Calculated properties

When TeO2 (P41212) is measured, the volume is 14.66 Å³/atom (diffraction). r2SCAN gives hexagonal tellurium dioxide in P62 a volume of 18.1 Å³ per atom. Experiment gives LiMnO2 (Pmmn) a volume of 9.23 Å³/atom (diffraction). PBE gives rhombohedral lithium manganese(III) oxide in R-3m a volume of 8.4 Å³ per atom. r2SCAN+U predicts that tetragonal TiCr2O6 in P42/mnm has a volume of 9.8 Å³ per atom. r2SCAN predicts that tetragonal SrBaLi2N2 in P-4m2 has a volume of 19.2 Å³ per atom. r2SCAN+rVV10 gives tetragonal Re2TlRbO8 in I-4 a volume of 17.8 Å³ per atom. In the lab, VCa2N3 (C2/c) shows a volume of 14.09 Å³/atom (293 K, diffraction). r2SCAN gives orthorhombic VCa2N3 in Cmcm a volume of 13.0 Å³ per atom. When Bi2O3 (Pccn) is measured, the volume is 17.62 Å³/atom (293 K, diffraction). r2SCAN predicts that epsilon-bismuth oxide has a volume of 18.2 Å³ per atom. r2SCAN gives hexagonal Al3PdNi2Zr3 in P-62m a volume of 16.5 Å³ per atom. PBE predicts that AgRuF8 in P4/nmm has a volume of 22.0 Å³ per atom. HSEsol predicts that rhombohedral BiSr3O3Br3 in R3m has a volume of 24.0 Å³ per atom. r2SCAN+rVV10 gives cubic SnLa3NaS3 in Pm-3m a volume of 28.3 Å³ per atom. r2SCAN gives rhombohedral Be3BN3 in R3c a volume of 7.7 Å³ per atom. PBE gives VCO3 in R-3c a volume of 9.9 Å³ per atom. When CoAs2 (P21/c) is measured, the volume is 15.42 Å³/atom (diffraction). r2SCAN predicts that monoclinic cobalt diarsenide has a volume of 15.3 Å³ per atom. HSE06 gives tetragonal MgBaAsF in P4/nmm a volume of 23.3 Å³ per atom. r2SCAN+rVV10 predicts that monoclinic TaCuK2S4 in C2 has a volume of 25.6 Å³ per atom. r2SCAN predicts that orthorhombic Mo2SrO7 in Ibam has a volume of 17.5 Å³ per atom. r2SCAN predicts that Rb2Li3GaO4 in Ibam has a volume of 13.5 Å³ per atom. r2SCAN gives orthorhombic MnKN2 in Pnma a volume of 14.9 Å³ per atom. r2SCAN predicts that Pa3Ni20B6 in Fm-3m has a volume of 10.7 Å³ per atom. HSE06 predicts that hexagonal SnNaSb in P63mc has a volume of 32.0 Å³ per atom. r2SCAN predicts that rhombohedral Ca7Si2Sb2 in R-3m has a volume of 32.2 Å³ per atom. r2SCAN predicts that monoclinic Mn2Cu2GeS5 in C2 has a volume of 19.4 Å³ per atom. Experimentally, BeP2O6 (P21/c) has a volume of 11.51 Å³/atom (diffraction). PBE0 gives tetragonal beryllium metaphosphate in P43212 a volume of 12.3 Å³ per atom. r2SCAN gives hexagonal PtScSi in P-6m2 a volume of 16.6 Å³ per atom. r2SCAN gives tetragonal WTa4Si3 in I4/mcm a volume of 15.5 Å³ per atom. Experimentally, S (R-3) has a volume of 23.56 Å³/atom (183 K, diffraction). r2SCAN+rVV10 predicts that S in R-3 has a volume of 23.1 Å³ per atom. r2SCAN+rVV10 gives tetragonal WTl2F6 in I4/mmm a volume of 17.2 Å³ per atom. r2SCAN+U+rVV10 gives tetragonal CrTl3Cl5 in P4/mbm a volume of 27.7 Å³ per atom. r2SCAN+rVV10 gives Mg5CdAs2P2 in P3m1 a volume of 20.4 Å³ per atom. r2SCAN predicts that tetragonal Zn2LiBO4 in I-4 has a volume of 9.3 Å³ per atom. r2SCAN predicts that LiCu(CN)2 in P3m1 has a volume of 11.8 Å³ per atom.